PET-OMat-S (machine-learned potential) predicts that NbPt2Si2Ta (Pmn21) has a formation energy of -0.78 eV/atom.
HSEsol predicts that a (10-10)-oriented surface of PPd6Sb2 (P-62m) (6.0 Å film) has a theoretical bandgap energy of 0.00 eV.
r2SCAN meta-GGA predicts that the S_O defect (2-fold site) in MgO3V (Cmcm) (1 in 24) has a substitution energy E_sub of 3.45 eV.
DFT (PBEsol) predicts that CuHoPb (P63mc) has a magnetization M of 1.22 μ_B/atom.
As measured, Ba2BiTaO6 (R-3) has a band gap of 3.2 eV (film, 40 nm, optical absorption). r2SCAN meta-GGA gives Co substituting for Bi in Ba2BiTaO6 (R-3) (1 in 4) (remark: doubtful: the moment doesn't fit the electron count, so bands are partly filled on this k-mesh) a theoretical largest gap near EF of 1.064 eV and a theoretical energy gap between occupied and unoccupied states of 0.000 eV.
r2SCAN meta-GGA predicts that a (100)-oriented surface of IrSrTa (P4/nmm) (9.0 Å film) has an electronic density of states near the Fermi level (within about 0.2 eV) of 1.175 states/eV per atom.
MS1 gives Ge3Nb4Ti (I4/mcm) an electronic density of states near the Fermi level (within about 0.4 eV) of 0.605 states/eV per atom.
r2SCAN+rVV10 gives a (101)-oriented surface of BaBe2N2 (I4/mcm) (9.3 Å film) an ionization potential of 3.29 eV.
DFT (PBEsol) gives the Co_Ni defect in epsilon-FeSi-type NiSi (12.5% Co) an electronic density of states near the Fermi level (within about 0.4 eV) of 0.338 states/eV per atom.
DFT (PBEsol) predicts that the Te_Al defect in Rh2O3(II)-type Al2O3 (6.25% Te) has a net spin magnetic moment per cell of 1 μ_B and a largest local spin magnetic moment μ_spin of 0.215 μ_B.
DFT (PBEsol) gives a (100)-oriented surface of BaC2Mn2 (I4/mmm) (8.9 Å film) a surface formation energy of 1.82 J m-2.
HSE06 hybrid DFT predicts that a (010)-oriented surface of AlInN3Sc (C2/c) (4.7 Å film) (remark: doubtful) has a work function φ of 4.86 eV.